Calculations on ZrNb₃ (space group Fm3̄m) with r2SCAN meta-GGA yield an incompressibility of 147 GPa. With DFT (PBEsol), we obtain for Ta₂NbWMo₂N₄ (space group Amm2) an incompressibility of 338 GPa. Calculations on ScZrN2 (space group P4/nmm) with r2SCAN meta-GGA yield an incompressibility of 240 GPa. Calculations on Rb₂SnBr₂F₂ (space group Pnma) with r2SCAN+rVV10 yield an incompressibility of 16 GPa. With r2SCAN meta-GGA, we obtain for Nb₈V₂Tc₄O₇ (space group P4/mmm) an incompressibility of 259 GPa. With r2SCAN meta-GGA, we obtain for ordered Hf₀.₅Ti₀.₅O₂ (space group I4₁/amd) an incompressibility of 212 GPa. Experiment gives Hf0.5Ti0.5O2 (columbite-type (alpha-PbO2), disordered cations, Pbcn) a bulk modulus of 147 GPa (ceramic, 300 K, high-pressure x-ray diffraction). Calculations on ordered Hf₀.₇₅Ti₀.₂₅NiGe (space group P4̄3m) with r2SCAN meta-GGA yield an incompressibility of 157 GPa. Calculations on Li₄CuNb₅O₁₀ (space group P6̄m2) with r2SCAN+U yield an incompressibility of 170 GPa. With r2SCAN meta-GGA, we obtain for NaC₆ (space group P6̄m2) an incompressibility of 110 GPa. With r2SCAN+U, we obtain for CrVO₄ (space group Imma) an incompressibility of 150 GPa. In experiments on CrVO4 (CrVO4-type, Cmcm), the bulk modulus is 63 GPa. Calculations on LiTiVN3 (space group Imm2) with DFT (PBEsol) yield an incompressibility of 239 GPa. With r2SCAN+rVV10, we obtain for Ba₃P₂S₈ (space group P2₁/c) an incompressibility of 36 GPa. With r2SCAN meta-GGA, we obtain for CaBe2N2 (space group I4/mcm) an incompressibility of 121 GPa. Calculations on IrGe (space group Pnma) with r2SCAN meta-GGA yield an incompressibility of 185 GPa. With r2SCAN meta-GGA, we obtain for Sc₄Tc₂AlSi (space group P4/mmm) an incompressibility of 122 GPa. Calculations on Ni₅AlTe₂ (space group I4/mmm) with r2SCAN+rVV10 yield an incompressibility of 50 GPa.